Calculated properties

Q: What does HSEsol give for α-VIr (under uniaxial strain of -0.5% in the [100] direction) (remark: without LO-TO splitting)?
A: The highest Γ-point phonon frequency is 404 1/cm.

Q: What does r2SCAN+rVV10 give for SnPb<sub>4</sub>Se<sub>4</sub>Te (R3m) (remark: without LO-TO splitting)?
A: The highest Γ-point phonon frequency is 153 1/cm.

Q: What does DFT (r2SCAN) give for K4SeSO6 (P3m1) (remark: without LO-TO splitting)?
A: The highest Γ-point phonon frequency is 963 1/cm.

Task: estimate the PET-OMat-S (machine-learned potential) result for magnesium orthogermanate (Mg<sub>2</sub>GeO<sub>4</sub>) (Imma) (under uniaxial strain of +2% in the [001] direction, other dimensions fixed) (remark: without LO-TO splitting).
Answer: highest Γ-point phonon frequency 738 1/cm
When unstrained Mg2GeO4 (Fd-3m) is measured, the highest zone-centre phonon is 777 cm⁻¹ (powder, Raman).

Q: What does DFT (r2SCAN) give for Ta<sub>8</sub>Ir (I4/mmm) (cell parameters taken from V<sub>8</sub>Ir) (remark: without LO-TO splitting)?
A: The highest Γ-point phonon frequency is 270 1/cm.

Task: estimate the DFT (PBEsol) result for rock salt niobium(IV) carbide (+5.4% [110]/[001] shear strain) (remark: without LO-TO splitting).
Answer: highest Γ-point phonon frequency 544 1/cm
When unstrained NbC (Fm-3m) is measured, the zone-centre TO phonon is 17 THz (zone-centre optical mode, TO and LO not distinguished).

Q: What does DFT (r2SCAN) give for Ta3Nb5Pt2 (Amm2) (+1.2% shear strain between [010] and [100]) (remark: without LO-TO splitting)?
A: The highest Γ-point phonon frequency is 235 1/cm.

Q: What does hybrid DFT (HSE06) give for Zr2V3Ir (R-3m) (remark: without LO-TO splitting)?
A: The highest Γ-point phonon frequency is 351 1/cm.

Q: What does DFT-LDA give for H<sub>4</sub>GeNCl<sub>3</sub> (R3) (under 2 GPa) (remark: without LO-TO splitting)?
A: The highest Γ-point phonon frequency is 3240 1/cm.

Q: What does DFT (PBEsol) give for BeZnS<sub>2</sub> (P-4m2) (under uniaxial strain of +3% in the [001] direction) (remark: without LO-TO splitting)?
A: The highest Γ-point phonon frequency is 569 1/cm.

Q: What does hybrid DFT (HSE06) give for CaScCu<sub>2</sub>Sn<sub>2</sub> (P-3m1) (remark: without LO-TO splitting)?
A: The highest Γ-point phonon frequency is 225 1/cm.

Task: estimate the GFN1-xTB (tight binding) result for Pb<sub>4</sub>SnSe<sub>2</sub>Te<sub>3</sub> (R3m) (remark: without LO-TO splitting).
Answer: highest Γ-point phonon frequency 200 1/cm

Task: estimate the DFT (PBEsol) result for K<sub>2</sub>CdSiS<sub>3</sub>Te (Cm) (cell parameters taken from Ag<sub>2</sub>CdSiS<sub>3</sub>Te) (remark: without LO-TO splitting).
Answer: highest Γ-point phonon frequency 585 1/cm

Task: estimate the HISS result for Ti2Sn (I4/mmm) (on the lattice of Hf2Sn) (remark: without LO-TO splitting).
Answer: highest Γ-point phonon frequency 214 1/cm

Task: estimate the DFT (PBEsol) result for CaMg<sub>2</sub>NSb (P4/mmm) (remark: without LO-TO splitting).
Answer: highest Γ-point phonon frequency 407 1/cm

Task: estimate the PET-OMat-S (machine-learned potential) result for Sr2HfTe4 (Pbam) (remark: without LO-TO splitting).
Answer: highest Γ-point phonon frequency 157 1/cm

Q: What does SevenNet-0 (machine-learned potential) give for Pd<sub>3</sub>PtSi<sub>8</sub> (Pm-3m) (remark: without LO-TO splitting)?
A: The highest Γ-point phonon frequency is 236 1/cm.

Q: What does MACE-MPA-0 (machine-learned potential) give for Co<sub>3</sub>Ga<sub>2</sub>Ge (Cmmm) (+3.6% [100]/[001] shear strain) (remark: without LO-TO splitting)?
A: The highest Γ-point phonon frequency is 252 1/cm.

Task: estimate the hybrid DFT (HSE06) result for NbPdCu4 (F-43m) (remark: without LO-TO splitting).
Answer: highest Γ-point phonon frequency 365 1/cm

Q: What does DFT (PBEsol) give for aluminium (Al) (P6/mmm) (remark: without LO-TO splitting)?
A: The highest Γ-point phonon frequency is 318 1/cm.

Task: estimate the GFN1-xTB (tight binding) result for SnGe (C2/m) (at 2 GPa) (remark: without LO-TO splitting).
Answer: highest Γ-point phonon frequency 280 1/cm

Task: estimate the DFT (r2SCAN) result for HfMnAu<sub>4</sub> (P4/mmm) (under 4 GPa) (remark: without LO-TO splitting).
Answer: highest Γ-point phonon frequency 186 1/cm

Task: estimate the PBEsol+D3 result for carbon dioxide (CO<sub>2</sub>) (P4<sub>2</sub>/mnm) (under 4 GPa) (remark: without LO-TO splitting).
Answer: highest Γ-point phonon frequency 2369 1/cm
In experiments on CO2 (alpha-CO2 (cubic), Pa-3), the highest zone-centre phonon is 2344 cm⁻¹ (film, 65 K, infrared transmission spectroscopy).

Task: estimate the PET-MAD-S 1.6 (machine-learned potential) result for Cd<sub>2</sub>Mg<sub>2</sub>S<sub>3</sub>Se (Pmm2) (remark: without LO-TO splitting).
Answer: highest Γ-point phonon frequency 374 1/cm

Task: estimate the DFT (r2SCAN) result for Na<sub>2</sub>InGaH<sub>4</sub> (Amm2) (remark: without LO-TO splitting).
Answer: highest Γ-point phonon frequency 1670 1/cm

Q: What does PET-OMat-S (machine-learned potential) give for ZrIn<sub>2</sub>Al (I4/mmm) (remark: without LO-TO splitting)?
A: The highest Γ-point phonon frequency is 258 1/cm.

Q: What does PET-OMat-S (machine-learned potential) give for CoAgGaSe<sub>2</sub>S (P1) (remark: not the ground state; without LO-TO splitting)?
A: The highest Γ-point phonon frequency is 334 1/cm.

Task: estimate the DFT (r2SCAN) result for trilithium tantalate (Li<sub>3</sub>TaO<sub>4</sub>) (I-42m) (cell parameters taken from Li<sub>3</sub>VO<sub>4</sub>) (remark: without LO-TO splitting).
Answer: highest Γ-point phonon frequency 856 1/cm

Task: estimate the DFT (PBEsol) result for Ta<sub>2</sub>W<sub>2</sub>Ag (I4/mmm) (cell parameters taken from Ta<sub>2</sub>W<sub>2</sub>Ru) (remark: without LO-TO splitting).
Answer: highest Γ-point phonon frequency 205 1/cm

Q: What does PET-OMat-S (machine-learned potential) give for InGa3P3Sb (P3m1) (remark: without LO-TO splitting)?
A: The highest Γ-point phonon frequency is 349 1/cm.

Task: estimate the DFT (PBEsol) result for BeZn4S5 (I-4m2) (+2.4% biaxial strain in the (001) plane, other dimensions held) (remark: without LO-TO splitting).
Answer: highest Γ-point phonon frequency 531 1/cm

Task: estimate the BEEF-vdW result for CsCl-type RhIn ((001) biaxial strain, ε<sub>∥</sub> = -3%, ε<sub>⊥</sub> = 0) (remark: without LO-TO splitting).
Answer: highest Γ-point phonon frequency 195 1/cm